{"compound": "lead beryllium zinc sulfide (PbBeZn2S4)", "space_group": "P3m1", "method": "r2SCAN", "calculated band-gap energy [eV]": 0.5}
{"compound": "Ruddlesden-Popper Zr3Ba4S10", "space_group": "I4/mmm", "system": "+3% strain applied along the [110] axis", "method": "HSE06", "calculated band-gap energy [eV]": 1.2}
{"compound": "intermetallic Sc5PtAu4", "space_group": "P4/mmm", "method": "LAK", "calculated band-gap energy [eV]": 0.0}
{"compound": "Sb2SeO6", "space_group": "Ccce", "method": "PBEsol", "calculated band-gap energy [eV]": 1.3}
{"compound": "LuCd2SbO6", "space_group": "C2/m", "system": "cell parameters taken from Ca2LuSbO6", "method": "PBE0", "calculated band-gap energy [eV]": 3.7}
{"compound": "Ti4MoSi3", "space_group": "Cmmm", "system": "at 8 GPa", "method": "rMS-RPBEl", "calculated band-gap energy [eV]": 0.0}
{"compound": "strontium aluminum oxide (SrAl2O4)", "space_group": "P2_1", "system": "-1.5% (010) biaxial strain", "method": "HSE06", "calculated band-gap energy [eV]": 6.0, "experiment": "unstrained SrAl2O4 (P21): optical gap 6.5 eV (onset of fundamental absorption in VUV spectra)"}
{"compound": "LuLaGeN2O2", "space_group": "P3m1", "method": "PBEsol", "calculated band-gap energy [eV]": 1.4}
{"compound": "epsilon-InSe", "system": "+1.2% strain applied along the [11-20] axis", "method": "HSE06+D3", "calculated band-gap energy [eV]": 1.1, "experiment": "unstrained InSe (P-6m2): band gap 1.31 eV (4 K, near-band-edge photoluminescence peak)"}
{"compound": "lutetium sulfide (Lu2S3)", "space_group": "Fddd", "method": "HSE06", "calculated band-gap energy [eV]": 2.6, "experiment": "Lu2S3 (R-3c): band gap 3.44 eV (295 K, optical absorption edge)"}
{"compound": "CF4", "space_group": "Cmc2_1", "system": "under 3 GPa", "method": "PBEsol+D3", "calculated band-gap energy [eV]": 10.5}
{"compound": "V2CSb", "space_group": "P6_3/mmc", "system": "cell parameters taken from Ti2CSb", "method": "SCAN", "calculated band-gap energy [eV]": 0.0}
{"compound": "Li2Ca2STeF2", "space_group": "P4mm", "method": "vdW-DF3-opt1", "calculated band-gap energy [eV]": 1.9}
{"compound": "Cd6S5Te", "space_group": "R3", "method": "HSE06", "calculated band-gap energy [eV]": 1.9}
{"compound": "barium gold zinc phosphide (Ba3Au2Zn2P4)", "space_group": "P-3m1", "method": "HSE03", "calculated band-gap energy [eV]": 0.0}
{"compound": "FeSi-type RuSi", "space_group": "P2_13", "system": "-0.75% (111) biaxial strain", "method": "PBEsol+DMFT", "calculated band-gap energy [eV]": 0.2, "experiment": "unstrained RuSi (P213): band gap 0.31 eV (activated resistivity)"}